compound; space group; system; functional; remark; result; experiment
L10 NbIr; -; -; OFR2; -; DOS within ~0.4 eV of EF 0.819 states/eV per atom; -
potassium calcium chloride; Cmcm; V(Ca)⁰ defect, 30-atom supercell; B3PW91; doubtful: the cell, or its vacuum, may be too small for this result; "calculated largest eigenvalue gap in the neighborhood of the Fermi level 4.527 eV; calculated electronic gap between occupied and empty levels 2.079 eV; largest local magnetic moment (spin contribution) 0.385 Bohr magnetons"; -
SrMg2Cu2Sn2; R-3m; In(Mg) defect, substituted fraction x = 1/8; r2SCAN meta-GGA; -; "lattice constant a 4.520 Å; unit-cell parameter c 26.68 Å; average distance from the impurity site to the 10 nearest atoms 2.983 Å; change in cell volume per atom -0.365 %"; -
Y3Sc2GaN6; Cm; Sc(Y)⁰ defect (site 3 of 3), supercell size: 36 atoms, reference: pure elements; PET-OMAD-S (machine-learned potential); -; E_form -0.36 eV; -
Rh2Co; P-3m1; (10-10) surface, 4.6 Å film; PBEsol+DMFT; -; "largest local d moment surviving at long times in the paramagnet 1.474 Bohr magnetons; highest instantaneous on-site magnetic moment of the d electrons 1.857 Bohr magnetons; effective mass enhancement 2.423"; -
Ti4Fe; I4/m; (110) surface, 15.0 Å film; HSE06 hybrid DFT; -; work function 3.83 eV; -
HfNb2MoC4; C2/m; (010) slab, 7.9 Å thick film; r²SCAN+SOC; -; calculated Eg 0.00 eV; -
Hg5O4Br2; Ibam; -; r2SCAN meta-GGA; -; "lattice constant a 6.247 Å; b-axis lattice constant 12.06 Å; unit-cell parameter c 11.68 Å"; a = 6.185, b = 11.888, c = 11.746 Å (diffraction, on the paper's own axes)
NbMoSi; Pnma; -; r²SCAN+rVV10; -; ΔEf -0.54 eV/atom; -
PtAuAg10; Cm; -; PET-OMAD-S (machine-learned potential); -; ΔEf 0.00 eV/atom; -
HfTaAl4; F-43m; neutral Ta vacancy, 24-atom cell, from the pure elements; DFT-LDA; doubtful: it includes the strain energy of another functional's geometry; E_form 2.40 eV; -
MnAu5Cu; P4/mmm; Cu(Au)⁰ defect (11-fold site), supercell size: 28 atoms, reference: pure elements; HSE06 hybrid DFT; doubtful: it includes the strain energy of another functional's geometry; E_form 0.11 eV; -
Fe2Co3PtNi2; Cmmm; -; AM05; -; calculated Eg 0.00 eV; -
Pt4PdZn5; P4/mmm; (110) slab, 8.0 Å thick film; r2SCAN meta-GGA; -; "mean nearest-neighbor separation 2.618 Å; film thickness t from the outermost nuclear positions 6.240 Å; minimum atomic pair distance r_min 2.585 Å"; -
Pt3Cu; R-3m; -; PET-MAD-S 1.6 (machine-learned potential); -; ΔEf -0.11 eV/atom; -
InGaSSe; Pmn21; (110) surface, 11.8 Å film; PBEsol+D3; doubtful: the cells may differ in a second way, such as a distortion that only some of them made, so their differences needn't come from the stated change; calculated Eg 1.56 eV; -